| Formula | Symmetry | System | Functional | Result | experiment |
|---|---|---|---|---|---|
| Ru4Ir | P-3m1 | -1.5% uniaxial strain along [0001] | PBE | cell parameter a 2.738 angstrom; cell parameter along the c axis 21.26 angstrom; mass density 14.35 g/cm^3; average nearest-neighbor distance ⟨dNN⟩ 2.636 angstrom; shortest Ir–neighbor distance in the first coordination shell 2.663 angstrom; maximum first-shell bond length around iridium 2.738 angstrom | - |
| CaZnBiF | No. 187 | at a pressure of 6 GPa | PBEsol | cell parameter a 5.115 angstrom; cell parameter along the c axis 4.708 angstrom; mass density 5.191 g/cm^3; average nearest-neighbor distance ⟨dNN⟩ 2.354 angstrom; mean bond length between the Bi site and its 2 nearest neighbours 2.354 angstrom | - |
| Pt8Ge3Si5 | No. 6 | +0.5% (001) biaxial strain | PBEsol | cell parameter a 5.692 angstrom; unit cell dimension b 3.643 angstrom; cell parameter along the c axis 11.95 angstrom; mass density 12.86 g/cm^3; average nearest-neighbor distance ⟨dNN⟩ 2.448 angstrom; shortest Ge–neighbor distance in the first coordination shell 2.489 angstrom | - |
| SbAgSn2Al2 | P-6m2 | at 1.5 GPa | PBE | cell parameter a 4.943 angstrom; cell parameter along the c axis 6.372 angstrom; mass density 6.415 g/cm^3; average nearest-neighbor distance ⟨dNN⟩ 2.898 angstrom; shortest Sb–neighbor distance in the first coordination shell 2.854 angstrom; maximum first-shell bond length around antimony 3.318 angstrom | - |
| Cu2SSe | No. 156 | at a pressure of 15 GPa | PBE | cell parameter a 3.704 angstrom; cell parameter along the c axis 16.27 angstrom; mass density 6.139 g/cm^3; average nearest-neighbor distance ⟨dNN⟩ 2.209 angstrom; shortest Cu–neighbor distance in the first coordination shell 2.175 angstrom; maximum first-shell bond length around copper 2.295 angstrom | - |
| ZrCoH3 | Cmcm | - | PBE | cell parameter a 3.537 angstrom; unit cell dimension b 10.37 angstrom; cell parameter along the c axis 4.312 angstrom; mass density 6.431 g/cm^3; average nearest-neighbor distance ⟨dNN⟩ 1.750 angstrom; shortest Zr–neighbor distance in the first coordination shell 2.133 angstrom | a = 3.527, b = 10.463, c = 4.343 Å (powder, 298 K, diffraction, on the paper's own axes), density 6.5 g/cm³ |
| BiScO3 | Pnma | +1.5% uniaxial strain along [100] | PBEsol | cell parameter a 5.930 angstrom; unit cell dimension b 7.965 angstrom; cell parameter along the c axis 5.509 angstrom; mass density 7.707 g/cm^3; average nearest-neighbor distance ⟨dNN⟩ 2.141 angstrom; shortest Sc–neighbor distance in the first coordination shell 2.103 angstrom | - |
| Pb2HfTiO6 | P4mm | - | PBEsol | cell parameter a 5.630 angstrom; cell parameter along the c axis 4.188 angstrom; mass density 9.215 g/cm^3; average nearest-neighbor distance ⟨dNN⟩ 2.045 angstrom | - |
| spinel cobalt orthogermanate | - | - | r2SCAN | cell parameter a 8.273 angstrom; mass density 5.971 g/cm^3; average nearest-neighbor distance ⟨dNN⟩ 1.864 angstrom | a = 8.317 Å (spinel) |
| Nd2FeCo17Si8 | Fmmm | - | PBE | cell parameter a 10.93 angstrom; unit cell dimension b 10.95 angstrom; cell parameter along the c axis 11.45 angstrom | - |
| Sr3HfTi2O9 | No. 65 | -2% (001) biaxial strain | PBEsol | cell parameter a 5.484 angstrom; unit cell dimension b 16.46 angstrom; cell parameter along the c axis 4.028 angstrom; mass density 6.223 g/cm^3; average nearest-neighbor distance ⟨dNN⟩ 2.080 angstrom; shortest O–neighbor distance in the first coordination shell 1.891 angstrom | - |
| LaYSc2O6 | No. 8 | - | LDA | cell parameter a 13.19 angstrom; unit cell dimension b 3.422 angstrom; cell parameter along the c axis 6.341 angstrom; mass density 5.426 g/cm^3; average nearest-neighbor distance ⟨dNN⟩ 2.085 angstrom; lattice angle β of the conventional cell 117.8 ° | - |
| SnBi2Sb2Te7 | No. 156 | +0.8% (0001) biaxial strain | rev-vdW-DF2 | cell parameter a 4.429 angstrom; cell parameter along the c axis 23.75 angstrom; mass density 6.885 g/cm^3; average nearest-neighbor distance ⟨dNN⟩ 3.106 angstrom; shortest Bi–neighbor distance in the first coordination shell 3.090 angstrom; maximum first-shell bond length around bismuth 3.277 angstrom | - |
| PtNiGeSi | Pmn21 | - | PBEsol | cell parameter a 3.495 angstrom; unit cell dimension b 5.514 angstrom; cell parameter along the c axis 5.848 angstrom; mass density 10.45 g/cm^3; average nearest-neighbor distance ⟨dNN⟩ 2.399 angstrom; shortest Ge–neighbor distance in the first coordination shell 2.427 angstrom | - |
| CaZnSeTe | No. 160 | - | PBEsol | cell parameter a 4.102 angstrom; cell parameter along the c axis 20.13 angstrom; mass density 5.299 g/cm^3; average nearest-neighbor distance ⟨dNN⟩ 2.811 angstrom; shortest Zn–neighbor distance in the first coordination shell 2.778 angstrom; maximum first-shell bond length around zinc 2.807 angstrom | - |
| In2Ga2SeTe3 | No. 42 | +3% strain applied along the [010] axis | PBE | cell parameter a 6.688 angstrom; unit cell dimension b 12.32 angstrom; cell parameter along the c axis 11.98 angstrom; mass density 5.588 g/cm^3; average nearest-neighbor distance ⟨dNN⟩ 2.766 angstrom; shortest Te–neighbor distance in the first coordination shell 2.683 angstrom | - |